With DFT-LDA, we obtain for 3R-TaSe₂ a cell volume per atom of 20.6 A^3/atom. In experiments on TaSe2 (P63/mmc), the volume is 21.58 Å³/atom (diffraction). With PET-OMat-S (machine-learned potential), we obtain for C2 Cr1 Mo1 Nb1 Ta1 in P3m1 (superlattice period 1 + 1) a cell volume per atom of 12.7 A^3/atom.